Computed values

* NbB4 [C2/m]: r²SCAN mean atomic volume 9.1 Å3/atom
* ordered In0.75Ga0.25SeTe [P1, triclinic]: HSE mean atomic volume 30.8 Å3/atom
* ordered Mg2PtIn0.5Al0.5 [P-6m2, hexagonal]: SevenNet-0 (machine-learned potential) mean atomic volume 18.9 Å3/atom
* Zr2CdAu [P21/m]: PET-OMat-S (machine-learned potential) mean atomic volume 21.2 Å3/atom
* Cd2OTe [I-42d, tetragonal]: MACE-MPA-0 (machine-learned potential) mean atomic volume 24.5 Å3/atom
* La2Fe2CoPtB4 [C222, orthorhombic]: r²SCAN+rVV10 mean atomic volume 14.0 Å3/atom
* ZrMnZn3Cu [R3m, rhombohedral]: DFT-LDA mean atomic volume 13.5 Å3/atom
* Sc2SiS [R-3m, rhombohedral]: r²SCAN+rVV10 mean atomic volume 19.0 Å3/atom
* HgS [Cmc2_1, orthorhombic]: SOGGA mean atomic volume 25.2 Å3/atom; vs measured: HgS (F-43m): volume = 25.05 Å³/atom (diffraction)
* Sc3PdGa2 [P4/mmm, tetragonal]: HSE mean atomic volume 18.5 Å3/atom
* Hf3Nb3CoSb2 [P-62m, hexagonal]: r²SCAN+rVV10 mean atomic volume 19.0 Å3/atom
* Ti2V6C4As3P [Cm, monoclinic]: GGA-PBEsol mean atomic volume 11.7 Å3/atom